Crystal  Symmetry  System  Theory  Remark  Result  expt.
Zn2AuNi2Ti  #99  (110) surface, 4.2 Å thick  revPBE  -  average DOS within approximately ±0.2 eV of the Fermi level 0.740 states/eV per atom  -
erlichmanite (osmium disulfide)  -  substitutional Ta on the Os site (TaOs), 25% Ta doping  PBE+rVV10L  doubtful  total spin moment per cell 0.000 μ_B; highest spin magnetic moment among all atomic sites 0.000 μ_B  -
zinc-blende ZnSe  F-43m  (110) surface, 10.0 Å film  DFT-r2SCAN  -  electron affinity χ 3.63 eV  electron affinity = 4.12 eV ((110) face, photoemission ionisation energy minus band gap)
G-phase Al16Co7Zr6  -  neutral antisite Zr on the Co sublattice (ZrCo) (site 1 of 2), supercell size: 29 atoms  DFT (LDA)  doubtful  total spin moment per cell 0.000 μ_B  -
Al3As2Bi  I-4m2  -  DFT-PBEsol  -  bulk elastic modulus 61 GPa  -
In2Zn4AgCuSe8  #38  -  PBE+D3  -  electron effective mass m* 0.04 m_0  -
SnSi2GeO8  C2  -  DFT-PBEsol  -  bulk elastic modulus 14 GPa  -
BiSbSeTe2  #160  two-dimensional structure, 1-layer  optB88-vdW  doubtful  electron affinity χ 3.50 eV  -
lithium thiophosphate  #121  (100) surface, 13.9 Å thick  DFT-PBEsol  -  surface formation energy 0.49 J/m2  -
ordered Hf0.5Zr0.5Mo2  #216  -  optB88-vdW  -  average DOS within approximately ±0.4 eV of the Fermi level 0.614 states/eV per atom  -
ordered Hf0.5Ti1.5N  #38  (010) surface, 3.5 Å thick  rev-vdW-DF2  -  average DOS within approximately ±0.2 eV of the Fermi level 0.839 states/eV per atom  -
NiSnSb2  R3m  (11-20) surface, 6.3 Å film  DFT (LDA)  -  surface formation energy 0.41 J/m2  -
NbTiO4  #119  (100) surface, 7.8 Å thick  BLYP  -  calculated electronic band gap 0.00 eV  -
cuprite (cuprous oxide)  -  neutral O monovacancy (VO), supercell size: 24 atoms  DFT-PBEsol  -  calculated largest energy gap near the Fermi level 0.940 eV; calculated energy separation between the highest filled and lowest empty states 0.940 eV  undoped Cu2O (cuprite, Pn-3m): band gap = 2.06 eV
HInO2  #31  (100) surface, 9.9 Å thick  DFT-PBE  -  calculated direct gap E_g,dir 1.805 eV  HInO2 (Pmn21): optical gap = 3.7 eV (at an unstated temperature, by diffuse reflectance, on a powder)
Si3H  -  sheet, with F for the outermost H  PBE0@PBE  -  calculated electronic band gap 2.15 eV  -
cubic scandium oxide  #206  neutral Sc monovacancy (VSc) (site 1 of 2), supercell size: 40 atoms  DFT-r2SCAN  -  total spin moment per cell 3 μ_B; highest spin magnetic moment among all atomic sites 0.669 μ_B  -
silicon-I  -  -  MS2  -  calculated electronic band gap 1.07 eV  band gap = 1.1 eV (crystalline)
GaAl2Sb2As  Cm  Sn substituting for Al, 1 in 10  PET-OMat-S (machine-learned potential)  -  substitution energy E_sub 0.71 eV  -
Se  P3121  neutral H interstitial, 27-atom cell, from the pure elements  DFT-r2SCAN  doubtful: it includes the strain energy of another functional's geometry  energy of formation 1.36 eV  -
thallium gallium telluride  #140  -  SevenNet-l3i5 (machine-learned potential)  -  V/N 32.4 A^3/atom  volume = 30.48 Å³/atom (diffraction)
germanium antimonide  #225  (001) surface, 8.6 Å thick  optB88-vdW  -  E_vac − E_F 4.57 eV  -
BeAlCo2  Fm-3m  -  PET-OMat-S (machine-learned potential)  -  shear modulus (VRH average) 107.8 GPa; isotropic Young's modulus in the Voigt–Reuss–Hill (VRH) scheme 270.6 GPa; highest zone-center phonon frequency of the computed cell 417.5 cm^-1; ΔE_mix vs. Pm-3m BeCo and Pm-3m AlCo 36.66 meV atom⁻¹; Poisson's ratio (Hill) 0.256; longitudinal wave speed c_L in a polycrystal 7.262 km/s  -
silver perrhenate  #88  (001) surface, 5.7 Å thick  HSE06@PBE  -  electron affinity χ 4.67 eV  -
NbLaBa2O6  #12  (010) surface, 12.1 Å thick  DFT-PBEsol  -  surface formation energy 1.01 J/m2  -
Mg3NF3  #221  neutral interstitial N (N_i), relative to the pure elements, supercell of 28 atoms  SevenNet-l3i5 (machine-learned potential)  -  energy of formation 2.78 eV  -
CuGaS2  Pmn21  (100) surface, 7.5 Å film  DFT-PBE  -  surface formation energy 0.28 J/m2  -
Sn2TiO6  #21  -  DFT-PBEsol  -  calculated electronic band gap 2.89 eV  -
4H-zinc sulfide  -  (10-10) surface, 10.0 Å thick  HSEsol  -  valence band maximum below the vacuum level 6.55 eV  ZnS (phase not stated): ionisation energy = 7.5 eV (photothreshold)
Ti2Sc2O7  #12  -  DFT-PBEsol  -  calculated largest energy gap near the Fermi level 3.688 eV; calculated energy separation between the highest filled and lowest empty states 3.688 eV  -
B1 zinc oxide  -  (110) surface, 7.7 Å thick  DFT-PBE  -  surface formation energy 1.43 J/m2  -
GST124  #160  two-dimensional structure, layer count 2  DFT-HSE06  doubtful: the k-points may have missed a band edge, or a crossing of bands  valence band maximum below the vacuum level 5.47 eV  -